crystal & space group & case & theory & remark & result & lab value \\
\hline
cubic boron nitride & - & - & DFT-LDA & - & orientationally averaged electronic relative permittivity ε_r,∞ 4.581 & electronic permittivity 4.5 \\
orthorhombic AlCoPtNi & Pmmm & -1% [001] uniaxial strain & GGA-PBEsol & - & theoretical band gap E_g 0.00 eV & - \\
ε-nickel nitride & - & - & SevenNet-l3i5 (machine-learned potential) & - & atomic volume 9.8 A^3/atom & - \\
RuMo3Si8 & Cmmm & +2% uniaxial strain along [010], other dimensions held & r2SCAN meta-GGA & - & near-Fermi-level density of states (DOS, window half-width ≈ 0.4 eV) 0.325 states/eV per atom & - \\
In2YAlN4 & P3m1 & - & GGA-PBE & - & theoretical band gap E_g 0.74 eV & - \\
ScMg2Se3F & P-6m2 & +3% biaxial strain in the (0001) plane & HSE06 hybrid DFT & - & theoretical band gap E_g 2.50 eV & - \\
Ba2SnTiO6 & P4/mmm & +0.5% biaxial strain in the (110) plane & rigid-ion Morse (force field) & - & atomic volume 13.5 A^3/atom & - \\
trigonal MgCd2Zn3O6 & P3m1 & - & PET-OMat-S (machine-learned potential) & - & compression modulus 108 GPa & - \\
monoclinic ordered Hf0.5Zr0.5S2 & P21/c & - & r2SCAN meta-GGA & doubtful: it includes the strain energy of another functional's geometry & total-energy difference E − E_P-4m2 -164.5 meV atom⁻¹ & - \\
cassiterite (tin dioxide) & - & - & RPBE & - & atomic volume 13.3 A^3/atom & volume 11.92 Å³/atom (diffraction) \\
15R-silicon carbide & R3m & under biaxial strain of +2.4% in the (0001) plane & GGA-PBEsol & - & orientationally averaged effective hole mass (harmonic average) 0.517 m0; energy relative to the unstrained structure 20.93 meV atom⁻¹; average in-plane normal stress (+ tensile, − compressive) 12.95 GPa & SiC (6H, P63mc): hole mass 1 m_e (p-type, Hall measurements) \\
tetragonal Na2TlAlCl6 & P4/mmm & - & PET-MAD-S 1.6 (machine-learned potential) & - & lowest Γ-point phonon frequency excluding acoustic modes (imaginary reported as negative) -304.8 cm⁻¹ & - \\